Simulation summary

Experimentally, BaCu2GeSe4 (P3121) has a band gap of 1.88 eV (powder). DD-r2SCANH with spin-orbit coupling predicts that BaCu₂GeSe₄ (space group P3₁21) has a calculated band gap of 1.57 eV.